Simulation summary

Compound	Symmetry	System	Method	Atomic volume [Å³/atom]	measured
tantalum nitride TaN	P6_3/mmc, No. 194	-	AM05	10.5	volume 9.89 Å³/atom (diffraction)
Ca3InAsO3	P63/mmc	-	r2SCAN	22.6	-
intermetallic SrCaPt2Ga	Imm2, No. 44	-1.5% isotropic strain within the (010) plane	r2SCAN	22.0	-
rock-salt KBr	Fm-3m	-	r2SCAN	36.1	volume 35.69 Å³/atom (diffraction)
Cu3In3SiSe8	P-4	-	optPBE-vdW	25.9	-
zincblende GaN	-	-	WC	11.8	GaN (P63mc): volume 11.52 Å³/atom (diffraction)
rutile GeO2	P42/mnm	-2% uniaxial strain along [001]	rigid-ion Morse (force field)	9.3	unstrained GeO2 (P42/mnm): volume 9.21 Å³/atom (diffraction)
Al5Ga2P4Sb3	R3m, No. 160	-	PET-MAD-S 1.6 (machine-learned potential)	24.0	-
Cd3SSe2	I-4m2, No. 119	-	HSE06	27.8	-
intermetallic Sr2Pt3Cu	R-3m, No. 166	-	HSE06	19.6	-
strontium lead telluride SrPb5Te6	C2/m, No. 12	under 4.5 GPa	r2SCAN	32.4	-
magnesium hafnium fluoride MgHfF6	Fm-3m, No. 225	-	LDA	15.1	-